Calculated properties

According to r2SCAN+U, Cu32Hg15CrO64 (I-4, tetragonal) (remark: the magnetic order is undecided) has a magnetic moment per atom of 0.0 Bohr magnetons per atom.
At the r2SCAN level, TiV2Si6 (C222, orthorhombic) shows a ρ of 4.53 g/cm3, a signed distance to the hull of all other phases (positive above) of 13 meV/atom, a cohesive energy of the solid of 5.15 eV atom⁻¹ and a DOS at EF of 0.32 per eV per atom.
According to HSE06, Y3VO6 (R-3, rhombohedral) has a calculated band-gap energy of 3.1 eV.
At the r2SCAN level, Nd4Bi3 (I-43d, cubic) (remark: 4f moments left out) shows a magnetic moment per atom of 0.4 Bohr magnetons per atom.
According to the study of adsorption in HSE06+D4 (starting from r2SCAN's structures), Ag2S(010) surface (Cmcm, orthorhombic) has a HSE06-D4 adsorption energy of CO of -0.32 eV.
According to HSE06, Ca2InPN4 (Pmn2_1, orthorhombic) has an enthalpy of formation of -0.7 eV atom⁻¹.
According to r2SCAN+rVV10, CaNd2Te4(112) surface (I-42d, tetragonal) has a surface energy per unit area of 0.6 J m⁻².
At the PBEsol level, ZnTi4N3 (P6_3/mmc, hexagonal) shows a rigidity modulus of 122 GPa and an elastic modulus of 305 GPa.
According to RPBE, ZrTa3B4(001) surface (Pmm2, orthorhombic) (slab: large) has an E_ads(O) from RPBE of -2.18 eV.
According to r2SCAN, the (10-11) surface of NbMnGe (P-62m) has a surface energy per unit area of 2.1 J m⁻².
At the r2SCAN+rVV10 level, SO2F2 (P4_12_12, tetragonal) shows an enthalpy of formation of -1.7 eV atom⁻¹.
At the the study of a defect (r2SCAN+rVV10, against HSE06's band edges) level, Cu on Cd's site in Mg2Cd2TeSe3 (C2) shows an E_f(defect) at EF = (EV + EC)/2 for the most favorable chemical potentials of 0.79 eV and a formation energy of the defect on its preferred site (Fermi level at midgap, most favourable chemical potentials) of 0.79 eV.
According to r2SCAN, against HSE06's band edges, a missing K atom in KV3O8 (P2_1/m, monoclinic) has a donor ionization energy of 2.45 eV, an acceptor ionization energy ΔEA from the valence band edge of 1.00 eV and a depth of the defect's deepest level from the nearer band edge of 1.00 eV.
At the r2SCAN level, ThOS (P4/nmm, tetragonal) shows a mean atomic volume of 18 Å3/atom. Measurements on it find a volume of 17.62 Å³/atom (100 K, diffraction).
According to r2SCAN+U, SrMo4O12 (Im-3m, cubic) has a mean atomic volume of 13 Å3/atom.
According to HSE06, NaBa3BiO6 (R-3c, rhombohedral) has a calculated min. direct gap of 3.69 eV.